Calculations on Si: the Si(001) surface with 2 As and 4 H added, structure 1d2a0a with our DFT code (PBEsol) yield an energy change from the start of -0.79 eV. Calculations on Heusler Au₂InZr with r2SCAN+rVV10 yield an enthalpy of formation of -0.53 eV atom⁻¹. Experiment gives RhTe2 (Pa-3) a density of 8.89 g/cm³ (pyrite, polycrystal, X-ray density from lattice parameter). Calculations on pyrite-type rhodium ditelluride with r2SCAN meta-GGA yield a ρ_calc of 8.66 g/cm^3, an E_hull (compound itself excluded from the hull) of 37 meV/atom, a cohesive energy of 3.76 eV atom⁻¹ and a DOS at EF of 0.66 per eV per atom. With r2SCAN meta-GGA, we obtain for CuGaZr in P6₃/mmc a ρ_calc of 7.54 g/cm^3, an E_hull (compound itself excluded from the hull) of 25 meV/atom, a cohesive energy of 4.63 eV atom⁻¹ and a DOS at EF of 0.74 per eV per atom. Calculations on BaO₂Ra in Fd-3m with r2SCAN meta-GGA yield a net magnetization of 0.00 μB/atom. Calculations on a 20 nm film of Ga₁₇In₁₉N₃₆ doped with calcium with drift-diffusion with HSE06 capture coefficients and radiative matrix elements yield a log₁₀ of the internal quantum efficiency at a current density of 10 A/cm² of 1.31 %. Experiment gives BaCoS2 (P4/nmm) a volume of 23.32 Å³/atom (diffraction). Calculations on tetragonal BaCoS2 in P4/nmm with r2SCAN+rVV10 yield a cell volume per atom of 22.1 Å3/atom. With our DFT code (PBEsol with a tuned U), we obtain for a hole in rutile SnO2 at strains of +1.5% and 0% an EST of 0.164 eV, an energy barrier for hopping of 0.401 eV and an optical ionisation energy of 1.53 eV. When FeSe2 (Pnnm) is measured, the volume is 16.48 Å³/atom (50 K, diffraction). With r2SCAN+rVV10, we obtain for marcasite-type FeSe2 in Pnnm a cell volume per atom of 16.3 Å3/atom. With HSE06, with the vacuum from r2SCAN+rVV10, we obtain for the (100) face of magnesium gallium selenide (MgGa₂Se₄) in P-42m a HSE06 ionization potential of the most stable surface of 7.50 eV and an E_vac − EC (HSE06) of 5.12 eV. Calculations on TlNiF7 in P21 (element: F, temperature: 800, vacancies: 0) with PET-MAD, by classical dynamics (remark: an upper limit) yield a log₁₀ of the fluorine tracer diffusion coefficient D* (or its upper limit) in the pristine crystal at 800 K, from MD with a universal interatomic potential of -7.41 cm²/s and a log10 of the F-ion conductivity (or its upper bound) at 800 K in the defect-free crystal from MD with a universal machine-learning potential of -2.26 S/cm. Calculations on magnesium thioaluminate (MgAl₂S₄) in Fd-3m with r2SCAN meta-GGA yield a ρ_calc of 2.60 g/cm^3, an E_hull (compound itself excluded from the hull) of 19 meV/atom and a cohesive energy of 4.34 eV atom⁻¹. With DFT (PBE), we obtain for InTh₃ in Pm-3n an enthalpy of formation of -0.03 eV atom⁻¹. In the lab, Cs2NaYCl6 (Fm-3m) shows a volume of 30.97 Å³/atom (diffraction). Calculations on cesium sodium yttrium chloride (Cs₂NaYCl₆) in Fm-3m with r2SCAN+rVV10 yield a cell volume per atom of 30.1 Å3/atom. Calculations on a 0.65-µm-thick Al₃GaSb₄ layer doped at 1 × 10¹⁵ cm⁻³ with PBE phonon scattering with HSE06-matched bands in an energy-diffusion equation yield an electron drift velocity at the breakdown field of 0.474 10⁷ cm/s. With r2SCAN meta-GGA, we obtain for Li7BiO2 in Fd-3m a net magnetization of 0.00 μB/atom. Calculations on AgAlI₄ in I-42m with HSE06+D3 yield a computed Eg (direct) of 3.90 eV, a ρ_calc of 4.85 g/cm^3 and an E_hull (compound itself excluded from the hull) of -30 meV/atom. Calculations on O₉Si₂V₂ in C2/c with r2SCAN meta-GGA yield a computed Eg (direct) of 2.48 eV. With vdW-DF-cx, we obtain for Ca₃H₄O₅ in R-3m a ρ_calc of 2.57 g/cm^3 and an E_hull (compound itself excluded from the hull) of 9 meV/atom. In the lab, AlAs (F-43m) shows a volume of 22.67 Å³/atom (diffraction). With r2SCAN+rVV10, we obtain for zincblende aluminum arsenide in F-43m a cell volume per atom of 22.7 Å3/atom. Calculations on PtRhTh in I4/mmm with r2SCAN meta-GGA yield a net magnetization of 0.00 μB/atom. As measured, CaY2Se4 (Yb3Se4 type) has a density of 4.47 g/cm³ (X-ray). With HSE06+D3, we obtain for CaY2Se4 in R-3m a computed Eg (direct) of 3.05 eV, a ρ_calc of 4.82 g/cm^3 and an E_hull (compound itself excluded from the hull) of 91 meV/atom. With r2SCAN+rVV10, we obtain for the (001) face of AsIrSc in P4/nmm a surface energy σ of 0.95 J/m^2. Calculations on AlInS₃ in Pnma with HSE06 hybrid DFT yield a computed Eg (direct) of 3.06 eV. Calculations on the (110) face of In₅Lu₃ in Cmcm with DFT (PBE) yield a workfunction of 3.95 eV. Calculations on STF-type SiGeO4 at 375 K and 6 bar (SF6 alone) with VASP (PBE-D3) yield an intracrystal diffusional barrier of 6.65 RT. Calculations on Zn-doped CuGaO₂ (10^19.6 cm⁻³) grown at 600 °C with an anion share of 0.6 and a Cu share of 1 with our DFT code (r2SCAN) (remark: an upper limit) yield a log₁₀ of the charge carried by compensating defects in e per cm³ of 12. With r2SCAN meta-GGA, we obtain for H₆Mg₂NaRb in P4/mmm (remark: without LO-TO splitting) a highest phonon wavenumber at q = 0 (without LO–TO splitting) of 1560 cm⁻¹. Calculations on the (112) face of BMnW in Pnma with r2SCAN meta-GGA yield a surface energy σ of 3.22 J/m^2. With the learned potential PET-MAD (on structures that it relaxed and DFT didn't), we obtain for rutile GeO2 in P42/mnm (ion: Cu, by: interstitial) a Cu interstitial migration energy Em (machine learning interatomic potential) of 0.21 eV and a ML-potential 3D percolation barrier for interstitial Cu migration of 1.76 eV. With vdW-DF3-opt2, we obtain for CCl₂Zr₂ in R-3m an enthalpy of formation of -1.69 eV atom⁻¹. Calculations on the (0001) face of C₂FKO₆Pb₂ in P6₃/mmc with HSE06, with the vacuum from r2SCAN+rVV10 yield a HSE06 ionization potential of 6.25 eV and a HSE06 electron affinity of the most stable surface of 1.80 eV.